We ran hybrid DFT (HSE06) on Cs2PoBrCl5 [I4mm] and found that its calculated direct band gap is 4.153 eV. When AuIrMoV [Pmmm] is calculated with hybrid DFT (HSE06), the K_0 is 279 GPa. We ran DFT (PBEsol) on SnIn4O8 [C2/m] (-0.8% uniaxial strain parallel to [001]) and found that its lowest Γ-point phonon frequency excluding acoustic modes (imaginary reported as negative) is 60.90 cm^-1. When SnPb2Cl6 [R-3m] (in the Pb2SnBr6 lattice) is calculated with DFT (LDA) (remark: doubtful: a control may not isolate what it is meant to, or may not be quite as described; without LO-TO splitting), the maximum zone-center phonon frequency (no LO-TO splitting) is 203 cm^-1. We ran DFT (PBEsol) on CaCs2ICl3 [Immm] and found that its highest Γ-point phonon frequency of the simulation cell is 254.3 cm^-1. When ThCr2Si2-type Co2ScSi2 is calculated with DFT (PBEsol), the ρλ figure of merit for c-axis transport is 10.15 10⁻¹⁶ Ω m². When RhRuBa2Ge2 [P-4m2] is calculated with PET-OMat-S (machine-learned potential), the G_VRH is 29.15 GPa, the E_VRH is 70.57 GPa, the C11 is 97.94 GPa, the C12 is 31.18 GPa, the C13 is 22.45 GPa and the C33 is 45.84 GPa. When Mg3Al2O6 [R3m] is calculated with DFT (PBEsol), the lowest Γ-point phonon frequency excluding acoustic modes (imaginary reported as negative) is 80.53 cm^-1, the one-third of the trace of the high-frequency dielectric tensor is 3.195, the lattice thermal conductivity at 300 K, averaged over x, y and z is 11.06 W/mK, the in-plane (⊥ c) lattice thermal conductivity at 300 K is 13.15 W/mK, the average lattice thermal conductivity of the isotopically pure crystal at 300 K is 11.28 W/mK and the long-wavelength refractive index n_∞ averaged over polarisation directions is 1.787. We ran PET-MAD-S 1.6 (machine-learned potential) on Ga3AlP3Sb [P3m1] (remark: without LO-TO splitting) and found that its maximum zone-center phonon frequency (no LO-TO splitting) is 443 cm^-1. When CdCu2SiS4 [I-42m] is calculated with MACE-MPA-0+D3(BJ) (machine-learned potential), the volume is 18.8 Å³/atom. Experimentally, CdCu2SiS4 (Pmn21) has a volume of 19.24 Å³/atom (diffraction). When SnSi2 [I-4m2] ((001) plane strained biaxially by -2%) is calculated with DFT (PBEsol), the volume is 23.8 Å³/atom. When InPd2Sr [P63/mmc] is calculated with PET-OMat-S (machine-learned potential), the C44 is 17.77 GPa, the Voigt-Reuss-Hill Poisson ratio ν_VRH is 0.273, the longitudinal wave velocity of the polycrystalline aggregate is 3.235 km s⁻¹, the transverse elastic wave velocity in the polycrystal is 1.808 km s⁻¹ and the θ_D^el is 207.3 K. When Pb7Pd5 [I4mm] (in the Pd5Sn7 lattice) is calculated with DFT (r2SCAN), the density of states N(E) averaged over approximately E_F ± 0.4 eV is 0.404 states/eV per atom. We ran PET-MAD-S 1.6 (machine-learned potential) on ZrTi2CuN [P4/mmm] and found that its highest Γ-point phonon frequency of the simulation cell is 726.2 cm^-1. We ran DFT (r2SCAN) on InAu2ZnAl [P3m1] and found that its density of states N(E) averaged over approximately E_F ± 0.2 eV is 0.258 states/eV per atom, its free-carrier plasma energy averaged over all directions is 7.419 eV, its intraband plasma frequency ω_p (E ∥ ab) is 7.802 eV, its c-axis unscreened plasma energy is 6.586 eV, its ρ_0λ averaged over transport directions is 11.48 10⁻¹⁶ Ω m² and its bulk resistivity × MFP, basal plane is 10.48 10⁻¹⁶ Ω m². We ran OFR2 on AlInCu2Te4 [I-4] (remark: doubtful: it includes the strain energy of another functional's geometry) and found that its enthalpy of formation is -0.33 eV/atom. When SnSr3Li4GeN6 [Cm] is calculated with DFT (r2SCAN), the calculated direct band gap is 2.420 eV. When HfGe [P63/mmc] is calculated with DFT (LDA), the density of states N(E) averaged over approximately E_F ± 0.2 eV is 0.127 states/eV per atom. We ran BEEF-vdW on TaIn3 [I4/mmm] and found that its calculated VBM–CBM gap is 0.00 eV. When Sn3S5Se [P31m] ((0001) plane strained biaxially by +1.5%) is calculated with PET-OMAD-S+D3(BJ) (machine-learned potential), the strain energy per atom is 3.883 meV/atom and the mean in-plane stress σ_∥ (positive = tensile) is 1.883 GPa. When PdNa2H6 [Fm-3m] is calculated with DFT (LDA) (remark: doubtful: it includes the strain energy of another functional's geometry), the enthalpy of formation is -0.33 eV/atom. We ran DFT (PBEsol) on PdCs2F6 [P-3m1] (remark: without LO-TO splitting) and found that its maximum zone-center phonon frequency (no LO-TO splitting) is 570 cm^-1. When SnCd2GeP4 [I-4] ((100) plane strained biaxially by +2.4%) is calculated with DFT (PBEsol), the lowest Γ-point phonon frequency excluding acoustic modes (imaginary reported as negative) is 59.54 cm^-1. When hafnon (HfSiO4) ((110) plane strained biaxially by +2%) is calculated with vdW-DF-cx (remark: without LO-TO splitting), the maximum zone-center phonon frequency (no LO-TO splitting) is 983 cm^-1. Experiment gives unstrained HfSiO4 (I41/amd) a highest zone-centre phonon of 1018 cm⁻¹ (Raman spectroscopy). We ran DFT (r2SCAN) on ZnAu2AlBa [I-4m2] and found that its ρ_ph(300 K) in the ab plane is 26.02 uOhm cm, its c-axis electron-phonon resistivity at 300 K is 80.16 uOhm cm, its λ_ep is 0.685 and its electronic mean free path at T = 300 K is 4.686 nm. We ran HISS on Cu4Ru [R-3m] and found that its density of states N(E) averaged over approximately E_F ± 0.2 eV is 0.403 states/eV per atom. When CaSr2S3 [P-3m1] is calculated with M05, the calculated VBM–CBM gap is 4.58 eV. When LuSc2InN4 [Pmmm] is calculated with PET-OMat-S (machine-learned potential), the volume is 12.4 Å³/atom. When CuAgYSi2 [I-4m2] is calculated with DFT (LDA), the volume is 16.2 Å³/atom. We ran DFT (r2SCAN) on ZnCu2Ni [P4/mmm] and found that its density ρ is 9.064 g/cm3, its average nearest-neighbor distance ⟨d_NN⟩ is 2.507 Å, its lattice constant a is 3.545 Å, its unit-cell parameter c is 3.662 Å and its ⟨d⟩ from the Zn site to its 12 NNs is 2.534 Å. As measured, ZnCu2Ni (P4/mmm) has a = 3.635, c = 3.635 Å (diffraction). We ran DFT (LDA) on La2AlCd [P4/mmm] and found that its volume is 26.6 Å³/atom. When TaSeS [P2/m] is calculated with SCAN+rVV10, the calculated VBM–CBM gap is 0.00 eV. When TaSeS (1T, P-3m1) is measured, the band gap is 0 eV (a metal, no gap).